Calculated properties

InAgSe2 [P-421m]; PET-OMat-S+D3(BJ) (machine-learned potential); E$_{f}$: -0.30 eV per atom [experimental value: InAgSe2 (I-42d): formation enthalpy -241.8 kJ/mol]
Fe8Co3Pt2Ni3 [Amm2]; EAM (force field) (remark: without LO-TO splitting); maximum zone-center phonon frequency (no LO-TO splitting): 294 cm^-1
CdSnAsP [Ama2], C2 order with 58% unlike pairs; DFT (PBEsol); E$_{f}$: -0.06 eV per atom
AuCsSe$_{2}$ [P4/mbm]; hybrid DFT (HSE06); computed E$_{g}$^dir: 2.182 eV; hole effective mass (harmonic mean over directions): 1.164 m_e
C12H12Br2Cl2CuN2 [P-1], +3% biaxial strain in the (001) plane, other dimensions held; r2SCAN+D3(BJ); computed band gap: 1.28 eV
Br$_{2}$Ca$_{3}$Fe$_{2}$O$_{5}$ [I4/mmm], -3% biaxial strain in the (001) plane; r2SCAN+D3(BJ); density of states within about 0.4 eV of the Fermi energy: 0.206 states/eV per atom; spin polarization near E$_{F}$: -51.72 %; strain-induced change in total energy: 15.49 meV per atom; half-trace of the in-plane stress tensor (compression negative): -6.625 GPa
NbNi$_{2}$PdSi$_{4}$ [Pm]; MN15-L; R(589 nm): 50.23 %; refractive index at 589 nm: 3.450; Im(ñ) at 589 nm: 2.816; refractive index at 193 nm: 2.000; Im(ñ) at 193 nm: 2.465
GeO$_{6}$PbSe [P312], +1.5% uniaxial strain along [0001], other dimensions held; DFT (r2SCAN); computed E$_{g}$^dir: 2.696 eV
Fe$_{3}$HfP$_{2}$Ti [R3m]; DFT (r2SCAN); E$_{onset}$ (α = 10 μm⁻¹): 1.359 eV; R(589 nm): 55.34 %; refractive index at 589 nm: 5.063; Im(ñ) at 589 nm: 2.929; refractive index at 193 nm: 1.943; Im(ñ) at 193 nm: 2.207
CoFe$_{2}$Pd$_{9}$ [P4/mmm]; DFT (r2SCAN); computed band gap: 0.00 eV
CrGa$_{2}$MgRh$_{4}$ [P4/mmm]; DFT (r2SCAN); volume per atom: 13.7 Å³ per atom
wolframite-type magnesium tungstate [P2/c], +0.5% biaxial strain in the (001) plane; mTASK; computed band gap: 4.46 eV [experimental value: unstrained MgWO4 (wolframite, P2/c): band gap 4.06 eV (direct, optical absorption)]
indium antimonide (InSb) [Cmcm], -0.5% biaxial strain in the (010) plane; hybrid DFT (HSE06); density of states within about 0.4 eV of the Fermi energy: 0.317 states/eV per atom
manganese(III) fluoride (MnF$_{3}$) [C2/c], spins up-down-up-down; DFT (r2SCAN); density of states within about 0.4 eV of the Fermi energy: 0.603 states/eV per atom; largest atomic spin magnetic moment: 3.587 μB; energy difference ΔE with respect to the FM-initialised solution: 453.1 meV per Mn atom [experimental value: MnF3 (monoclinic, C2/c): ordered moment 4 μB (for Mn, 4.2 K)]
CS14 [R-3m], at 0.5 GPa; r2SCAN+D3(BJ); volume per atom: 24.6 Å³ per atom [experimental value: CS14 (R-3m) at ambient pressure: volume 25.30 Å³/atom (diffraction)]
VRuCo2 [P4/mmm]; PET-OMat-S (machine-learned potential); stiffness matrix element C44: 184.6 GPa; Poisson's ratio (Hill): 0.257; longitudinal sound velocity v$_{l}$ (polycrystalline): 6.636 km s⁻¹; transverse elastic wave velocity in the polycrystal: 3.796 km s⁻¹; Debye characteristic temperature from elastic data: 551.4 K